Calculated properties

PBE predicts that a Ge substitutional on Si in TiSi (Cmmm) (with 25% germanium) has a lattice constant a of 3.656 Å, a lattice constant b of 4.319 Å, a lattice constant c of 3.805 Å, a mean distance from the doped site to its 12 nearest neighbours of 2.782 Å and a change in volume per atom of 2.881 %.
As measured, LaIrGe3 (I4mm) has a = 4.434 Å (single crystal, 300 K, single-crystal X-ray diffraction). r²SCAN gives LaIrGe3 (I4mm) a lattice constant a of 4.447 Å and a lattice constant c of 10.10 Å.
PBE+D3(BJ) gives PbTiCl3I3 (P3) a lattice constant a of 7.164 Å, a lattice constant c of 6.110 Å, a density of 4.538 g/cm³, a mean distance to the nearest neighbour of 2.592 Å and a mean spacing of the layers of 6.110 Å.
r²SCAN gives ordered Mg0.5Hg0.5Se0.25S0.75 (Fmm2) a lattice constant a of 8.328 Å, a lattice constant b of 8.357 Å and a lattice constant c of 11.54 Å.
PBEsol predicts that a C substitutional on N (next to 2 Hf and 4 Ti) in ordered Hf0.5Ti0.5N (P4/mmm) (with 6.25% carbon) has a lattice constant a of 3.096 Å, a lattice constant c of 4.375 Å, a mean distance from the doped site to its 6 nearest neighbours of 2.161 Å and a change in volume per atom of 0.385 %.
PBE gives In substituting for Zn (site 1 of 3) in MgZn3O4 (P3m1) (8.33% In) a lattice constant a of 3.318 Å, a lattice constant c of 10.63 Å, a mean distance from the doped site to its 4 nearest neighbours of 2.117 Å and a change in volume per atom of 2.630 %.
PBE predicts that PdCo3Si4 (R3) has a lattice constant a of 6.388 Å, a lattice constant c of 7.955 Å, a density of 7.011 g/cm³, a mean distance to the nearest neighbour of 2.348 Å and a mean distance from Pd to its 13 nearest neighbours of 2.624 Å.
PBEsol gives a C substitutional on N (site 1 of 2) in B4N2AsP (P1) (with 12.5% carbon) a lattice constant a of 3.268 Å, a lattice constant b of 5.099 Å, a lattice constant c of 5.528 Å, a mean distance from the doped site to its 3 nearest neighbours of 1.554 Å and a change in volume per atom of 0.577 %.
In the lab, LaBr2 (P63/mmc) shows a = 4.099, c = 13.9 Å. PBE+D3(BJ) gives 2H-LaBr2 a lattice constant a of 4.075 Å, a lattice constant c of 13.68 Å, a density of 5.044 g/cm³, a mean distance to the nearest neighbour of 3.032 Å and a mean spacing of the layers of 6.839 Å.
r²SCAN predicts that ordered Mg0.25Zn0.75S (P3m1) has a lattice constant a of 3.852 Å and a lattice constant c of 12.64 Å.
PBEsol gives Sn2CGe (Pmn2_1) a lattice constant a of 3.883 Å, a lattice constant b of 7.996 Å, a lattice constant c of 5.506 Å, a density of 6.256 g/cm³, a mean distance to the nearest neighbour of 2.298 Å and a shortest distance between two atoms of 2.203 Å.
r²SCAN gives MoB (C2/c) a lattice constant a of 3.151 Å, a lattice constant b of 8.499 Å and a lattice constant c of 3.086 Å.
PBEsol gives ordered Zr0.5Ti0.5PdSi2 (Pm) a lattice constant a of 4.842 Å, a lattice constant b of 3.736 Å and a lattice constant c of 6.727 Å.
PBE+D3(BJ) gives ordered In0.5Ga0.5Se0.5Te0.5 (P3m1) a lattice constant a of 4.047 Å and a lattice constant c of 16.71 Å.
PBEsol predicts that a Fe substitutional on Si in ordered MgGe0.5Si0.5N2 (P2_1) (site fraction 1/4) has a lattice constant a of 5.403 Å, a lattice constant b of 5.096 Å, a lattice constant c of 6.585 Å, a mean distance from the doped site to its 4 nearest neighbours of 1.866 Å and a change in volume per atom of 1.247 %.
PBE gives a B substitutional on Si (next to 4 Si) in ordered Si0.5Ge0.5 (R3m) (site fraction 1/16) a lattice constant a of 3.916 Å, a lattice constant c of 38.57 Å, a mean distance from the doped site to its 4 nearest neighbours of 2.128 Å and a change in volume per atom of -2.818 %.